Simulation summary

Task: estimate the GGA-PBE result for wurtzite SiGe (P63mc) (+2% uniaxial strain along [1-100], other dimensions held).
Answer: frequency of the lowest Γ-point optical mode (negative values denote imaginary frequencies) 68.14 cm⁻¹

Q: What does PET-OMat-S (machine-learned potential) give for Cu5 In4 Sn1 (No. 8) (remark: without LO-TO splitting)?
A: The highest optical phonon frequency at Γ is 194 cm⁻¹.

Q: What does SevenNet-0 (machine-learned potential) give for O4 Sn1 Te1 (No. 65)?
A: The frequency of the lowest Γ-point optical mode (negative values denote imaginary frequencies) is -127.8 cm⁻¹.

Q: What does Stillinger-Weber (force field) give for ordered Cd0.25Zn0.75Se0.25Te0.75 (No. 25) (remark: without LO-TO splitting)?
A: The highest optical phonon frequency at Γ is 299 cm⁻¹.

Q: What does r²SCAN+D3(BJ) give for Nb1 S4 Se4 W3 (No. 6) (-1.5% [010] uniaxial strain)?
A: The a-axis lattice constant is 5.682 Å, the length of lattice vector b is 3.227 Å, the length of lattice vector c is 12.69 Å, the density is 7.772 g/cc, the average nearest-neighbour interatomic distance is 2.447 Å and the shortest Nb nearest-neighbour distance is 2.426 Å.

Q: What does PW91 give for MgCd4S4Se (R3m)?
A: The electron band mass is 0.13 m_0.

Task: estimate the MACE-MPA-0 (machine-learned potential) result for Bi1 O10 Sb2 Ta1 (No. 6).
Answer: frequency of the lowest Γ-point optical mode (negative values denote imaginary frequencies) -104.6 cm⁻¹

Q: What does GGA-PBEsol give for scandium tantalate (ScTaO4) (No. 65) (in the unit cell of AlTaO4) (remark: without LO-TO splitting)?
A: The highest optical phonon frequency at Γ is 967 cm⁻¹.

Q: What does r²SCAN+rVV10 give for 2H-tin disulfide?
A: The calculated lowest direct bandgap is 2.231 eV.
Experiment gives it a smallest direct gap of 2.88 eV (optical measurement).

Task: estimate the DFT-LDA result for ordered W0.5Mo0.5N (No. 156) (6% unlike-species pairs, P3m1 ordering).
Answer: near-Fermi-level density of states (DOS, window half-width ≈ 0.4 eV) 0.364 states/eV per atom and energy relative to the P3m1 ordering with 12% unlike pairs 3.017 meV atom⁻¹

Q: What does DFT-LDA give for Br3 Cs1 Ti1 (No. 194) (+3% isotropic strain within the (0001) plane) (remark: doubtful: the k-mesh, or the interpolation on it, may be too coarse)?
A: The largest local spin magnetic moment μ_spin is 0.817 μ_B.

Task: estimate the r2SCAN meta-GGA result for C1 N1 V1 Zr1 (No. 123) (remark: doubtful).
Answer: Debye temperature from elastic wave velocities 787.5 K

Task: estimate the GGA-PBEsol result for Ge1 Pd1 Pt1 Si1 (No. 6).
Answer: a-axis lattice constant 5.676 Å, length of lattice vector b 3.567 Å, length of lattice vector c 6.069 Å, density 10.87 g/cc, average nearest-neighbour interatomic distance 2.457 Å and lattice parameter β (conventional cell) 90.01 deg

Task: estimate the DFT-LDA result for Hf1 S8 Sn2 V1 (No. 12).
Answer: magnetic moment per atom 0.1 Bohr magnetons per atom

Q: What does rSCAN give for Al2 Co1 Ni1 (No. 123)?
A: The near-Fermi-level density of states (DOS, window half-width ≈ 0.2 eV) is 0.329 states/eV per atom, the electron spin polarization in an energy window around EF is 26.49 % and the largest local spin magnetic moment μ_spin is 0.719 μ_B.

Task: estimate the rVV10 result for ordered ScGa0.5Al0.5O3 (No. 187).
Answer: electron band mass 0.56 m_0